{"compound": "CaMgMnN2", "space_group": "P-3m1", "method": "r2SCAN", "largest atomic moment [μB]": 3.46, "magnetisation [T]": 0.00, "lead of parallel spins over the best other order [meV per magnetic atom]": -680}
{"compound": "RbFeCl3", "space_group": "Amm2", "method": "PBE", "largest atomic moment [μB]": 3.42, "magnetisation [T]": 0.00, "lead of parallel spins over the best other order [meV per magnetic atom]": -11, "lab value": "RbFeCl3 (P63/mmc): ordered moment = 2 μB (for Fe, 1.6 K, neutron powder diffraction)"}
{"compound": "W3Tc", "space_group": "Pm-3n", "system": "(1 0 0) surface plane", "method": "r2SCAN", "surface energy [J/m²]": 3.37}
{"compound": "Sm2MgSi2", "space_group": "P4/mbm", "method": "PBEsol with Hubbard-I f levels", "calculated gap in the Hubbard-I limit, where it is zero or a 4f level sets it [eV]": 0.0}
{"compound": "KMn4AsSe3", "space_group": "Amm2", "method": "HSE06", "calculated least direct gap [eV]": 2.44, "density [g/cm³]": 3.59}
{"compound": "SrZnBi2", "space_group": "I4/mmm", "method": "r2SCAN+rVV10", "shear modulus [GPa]": 23, "Young's modulus [GPa]": 57}
{"compound": "CuSi4P3", "space_group": "Amm2", "method": "r2SCAN", "energy above competing phases [meV/atom]": 20, "states at Fermi level [per eV per atom]": 0.05}
{"compound": "Li2ZnTiO4", "space_group": "Pmn2_1", "method": "r2SCAN", "volume [Å³ per atom]": 11.0}
{"compound": "Ca3Co5O10", "space_group": "C2/m", "method": "r2SCAN+U", "formation energy [eV per atom]": -1.86}
{"compound": "silver tetrafluoroaurate", "space_group": "I4/mcm", "method": "r2SCAN", "density [g/cm³]": 7.17, "energy above competing phases [meV/atom]": -87, "cohesive energy [eV/atom]": 2.92}
{"compound": "orthorhombic cesium perchlorate", "method": "r2SCAN", "density [g/cm³]": 3.32, "energy above competing phases [meV/atom]": 16, "cohesive energy [eV/atom]": 2.98, "lab value": "density = 3.33 g/cm³ (277 K)"}
{"compound": "KFeO2", "space_group": "P41212", "method": "r2SCAN+U", "density [g/cm³]": 3.26, "energy above competing phases [meV/atom]": -69}
{"compound": "spinel cadmium manganite", "method": "r2SCAN+U", "formation energy [eV per atom]": -1.85}
{"compound": "Hf2SbAs", "space_group": "P-4m2", "method": "r2SCAN", "volume [Å³ per atom]": 29.9}
{"compound": "manganese(II) metaphosphate", "space_group": "C2", "method": "PBE", "density [g/cm³]": 1.72, "energy above competing phases [meV/atom]": 28, "cohesive energy [eV/atom]": 5.26, "lab value": "MnP2O6 (amorphous): density = 2.92 g/cm³ (melt-quenched glass)"}
{"compound": "Rb2Pd3Se4", "space_group": "Fmmm", "method": "HSE06", "calculated band gap [eV]": 1.56}
{"compound": "Tl2VOF5", "space_group": "Imm2", "method": "r2SCAN+rVV10", "volume [Å³ per atom]": 20.8}
{"compound": "La3Te4", "space_group": "I-43d", "method": "PBE", "volume [Å³ per atom]": 32.5, "lab value": "volume = 31.88 Å³/atom (diffraction)"}
{"compound": "LiNiAl2", "space_group": "Cmcm", "method": "r2SCAN", "bulk modulus [GPa]": 67}
{"compound": "Ti3Cd5B4", "space_group": "P-6m2", "method": "r2SCAN", "bulk modulus [GPa]": 115}
{"compound": "NaFe4S4", "space_group": "P1", "method": "HSE06", "calculated least direct gap [eV]": 0.88}
{"compound": "LuAuGe", "space_group": "F-43m", "system": "compare: structure", "method": "LDA", "volume in LDA [Å³ per atom]": 20.78, "formation energy in LDA [eV per atom]": -0.765, "lab value": "LuAuGe (P63mc): volume = 19.68 Å³/atom (diffraction)"}
{"compound": "CsTaCl6", "space_group": "F-43m", "method": "r2SCAN", "volume [Å³ per atom]": 34.8}
{"compound": "Cs2NiO3", "space_group": "Cmme", "method": "r2SCAN+rVV10", "calculated least direct gap [eV]": 0.58}
{"compound": "indium selenide bromide", "space_group": "R3m", "method": "r2SCAN+rVV10", "net magnetic moment [μB per atom]": 0.00}
{"compound": "LiInSi2N4", "space_group": "Pc", "method": "r2SCAN", "net magnetic moment [μB per atom]": 0.00}
{"compound": "beta-tellurium trioxide", "method": "PBE", "density [g/cm³]": 5.97, "energy above competing phases [meV/atom]": 25, "cohesive energy [eV/atom]": 3.70, "lab value": "density = 5.07 g/cm³"}
{"compound": "delafossite copper gallium oxide", "space_group": "R-3m", "method": "AFQMC on cohesion (against r2SCAN)", "correction by AFQMC to the cohesive energy [eV per atom]": -0.01}
{"compound": "LaZnSb", "space_group": "P4/nmm", "system": "compare: mixture", "method": "LDA against the same mixture", "energy in LDA above the mixture of its competing phases [meV per atom]": 243}
{"compound": "TlC6F", "space_group": "P3m1", "method": "r2SCAN+rVV10", "net magnetic moment [μB per atom]": 0.00}
{"compound": "cesium strontium chloride", "space_group": "Pnma", "method": "PBE", "volume [Å³ per atom]": 36.6}
{"compound": "K2TiP2", "space_group": "Ibam", "method": "HSEsol", "formation energy [eV per atom]": -0.74}